* C2GeIn4 (space group No. 160): DFT (LDA) volume per atom 19.6 Å^3/atom
* HfTiV2O8 (hafnium titanium vanadium oxide) (space group No. 3), (001) plane strained biaxially by -1.6%: MACE-MPA-0 (machine-learned potential) volume per atom 12.2 Å^3/atom
* wurtzite CdTe (space group P63mc): DFT-PBEsol Hill shear modulus 14.10 GPa, aggregate Young's modulus Y (VRH) 38.05 GPa, c11 61.84 GPa, c12 34.69 GPa, c13 28.18 GPa; vs experiment: CdTe (F-43m): shear modulus = 14.2 GPa, Young's modulus = 38 GPa (polycrystal, 298 K)
* Ba2CaWO6 (barium calcium tungsten oxide) (space group No. 87): DFT-PBEsol (remark: without LO-TO splitting) highest Γ-point phonon frequency 814 cm^-1; vs experiment: highest zone-centre phonon = 834 cm⁻¹ (powder, Raman)
* Ba3SrCr4O12 (barium strontium chromium oxide) (space group No. 47): PBE+U calculated E_g sampled on the k-grid (possibly larger than the full-zone gap, set to 0 when less than 0.1 eV) 0.00 eV
* GaN (gallium nitride), +0.5% [11-20] uniaxial strain: vdW-DF-cx volume per atom 11.7 Å^3/atom; vs experiment: unstrained GaN (P63mc): volume = 11.52 Å³/atom (diffraction)
* Al2AsSb (space group No. 160), (0001) plane strained biaxially by +0.5%: DFT-PBEsol E_strain 0.500 meV atom⁻¹, mean in-plane stress (negative in compression) 0.640 GPa
* GeS4Sn (space group No. 164): vdW-DF-cx electron effective mass m* 0.38 mₑ
* GaAlN2 (gallium aluminum nitride) (space group No. 156): DFT-PBE unit cell dimension a 3.173 Å, unit cell dimension c 10.28 Å, crystallographic density D_x 4.624 g/cm^3, average nearest-neighbor distance ⟨d_NN⟩ 1.925 Å
* InGa3Al2N6 (indium gallium aluminum nitride) (space group No. 156), (0001) plane strained biaxially by -2.4%: DFT-PBE strain along the (0001) plane normal 1.202 %
* WMo2ReSe8 (tungsten molybdenum rhenium selenide) (space group No. 25): PBE+D3(BJ) ΔH_f -0.52 eV atom⁻¹
* ScCa2BiO6 (scandium calcium bismuth oxide) (space group No. 123): RPBE volume per atom 14.8 Å^3/atom
* Cd2HgZnS4 (cadmium mercury zinc sulfide) (space group No. 156), P3m1 site ordering, fraction of unlike pairs = 10%: Stillinger-Weber (force field) relative energy vs. the P3m1 ordering with 40% heteroatomic pairs -0.586 meV atom⁻¹
* Sc3BiO6 (space group R3), +1.5% uniaxial strain along [0001]: GW (G0W0@PBE) calculated smallest direct gap 4.182 eV
* LiNbS3 (lithium niobium sulfide) (space group No. 161): SevenNet-0+D3(BJ) (machine-learned potential) ΔH_f -1.03 eV atom⁻¹
* NbMoSSe3 (space group P3m1), +2% uniaxial strain along [1-100]: r2SCAN+rVV10 calculated E_g 0.00 eV